Calculated properties

Compound; Symmetry; System; experimental value; Theory; Remark; Result
Li-Pd-Ga compound Li2PdGa; F-43m; (100)-oriented surface; -; r2SCAN+rVV10; -; surface energy per unit area 1.19 J/m^2
Pd-Bi compound PdBi2; P-3m1; -; PdBi2 (froodite, C2/m): density = 11.5 g/cm³ (synthetic, measured); r2SCAN; -; "density 10.53 g/cm^3; signed distance to the hull of all other phases (positive above) 71 meV/atom; cohesive energy (E_coh) 3.03 eV per atom; DOS at E_F 0.53 per eV per atom"
Ac-Ir compound AcIr; Cmcm; spin-restricted; -; r2SCAN+rVV10; -; "density 13.45 g/cm^3; cohesive energy (E_coh) 6.33 eV per atom; DOS at E_F 0.307 per eV per atom"
neodymium ruthenium osmium silicide (Nd4Ru3OsSi4); P-4m2; -; -; r2SCAN; -; "density 7.93 g/cm^3; signed distance to the hull of all other phases (positive above) 1 meV/atom; DOS at E_F 0.63 per eV per atom"
Cd MOF-74 with Mn on 3 of six sites and F on its rings; -; -; -; our DFT code (rVV10); -; "E_bind(PH3) 75.4 kJ/mol; density 1.35 g/cm^3; diameter of the largest free sphere (D_f) 11 Å"
α-ZrNI; Pmmn; -; -; r2SCAN+D4; -; mean atomic volume 24.6 Å3/atom
LaCI; C2/m; -; -; vdW-DF-cx; -; net spin moment 0.00 μB per atom
Sr-Ir compound Sr2Ir; I4/mcm; (211)-oriented surface; -; PBE; -; surface energy per unit area 0.38 J/m^2
calcium iridium germanide (Ca3Ir4Ge4); I-43m; -; -; r2SCAN+rVV10; -; "density 9.07 g/cm^3; signed distance to the hull of all other phases (positive above) 7 meV/atom; cohesive energy (E_coh) 5.57 eV per atom; DOS at E_F 0.60 per eV per atom"
TlSnI3; Pnma; In on Sn's site; -; r2SCAN+rVV10; -; "emission FWHM at room temperature 0.41 eV; Huang–Rhys parameter S of the defect center 47.1"
ZrAsTe; Immm; -; -; r2SCAN+rVV10; -; mean atomic volume 23.7 Å3/atom
Si: the Si(001) surface with 1 Ge and 3 O added, and 1 Si removed, structure 6bac0f; -; -; -; our DFT code (PBEsol); -; net change in energy since the start -4.14 eV
InP:Cd ([Cd] = 9×10¹⁴ cm⁻³, ε = +0.53%); -; -; -; effective-mass theory with HSE06 parameters and dopant level; the next with an even envelope; spacing to the next energy level 25.7 meV
Y-Ag-Sn compound YAgSn; P63mc; -; -; r2SCAN; -; "density 7.34 g/cm^3; signed distance to the hull of all other phases (positive above) -83 meV/atom; cohesive energy (E_coh) 4.08 eV per atom; DOS at E_F 0.13 per eV per atom"
HfP2S6; R3; -; -; HSE06; -; calculated smallest direct gap 2.87 eV
Na-Lu-Pd-Ag compound Na2Lu6Pd5Ag2; I4/mmm; -; -; r2SCAN+rVV10; -; net spin moment 0.00 μB per atom
lithium platinum silicide (Li2PtSi3); P63/mmc; H interstitial (H_i); -; BEEF-vdW; -; "interstitial hydrogen binding energy -1.04 eV; relaxation volume of one H interstitial 4.9 Å3; change in total magnetization of the cell upon insertion of one H atom 0.00 μB"
Zn-doped (10^19.3 cm⁻³) GaAs alloyed with 25% GaP and grown at 1000 °C with an anion share of 0.6; -; -; -; VASP (PBEsol); -; "log₁₀(p/cm⁻³) 19.30; log₁₀(solubility/cm⁻³) 21.16; solute supersaturation Δμ -0.761 eV"
Sr3SiO5; P4/ncc; -; -; r2SCAN; -; "density 4.72 g/cm^3; signed distance to the hull of all other phases (positive above) 6 meV/atom; cohesive energy (E_coh) 5.91 eV per atom"
rutile-type SiO2; -; -; optical gap = 8.75 eV (single crystal, 290 K, optical absorption threshold); DD-r2SCANH; -; calculated band-gap energy 9.67 eV
Cs2ZnO2; Ibam; -; -; HSE06; -; calculated smallest direct gap 3.46 eV
HF/trifluoroacetic acid at 240 °C and 5000 Pa; -; -; -; B3LYP-D3(BJ); the pressure is the additive's, beside 1,000 Pa of HF; "nitride-surface TS energy for the helper-assisted pathway -0.45 eV; energy of the additive-mediated transition state on the oxide surface 0.26 eV"
Cl|Si1Ge2Si2|F at +2% strain with 3.7×10¹² electrons per cm²; -; -; -; Quantum ESPRESSO (PBE, charged gate); -; "bandgap Stark shift -27 meV; gate voltage V_g -0.0811 V; capacitive equivalent thickness 1.88 nm"
La-Ni compound LaNi; Pm-3m; (110)-oriented surface, spin-restricted; -; r2SCAN; -; work function Φ 2.46 eV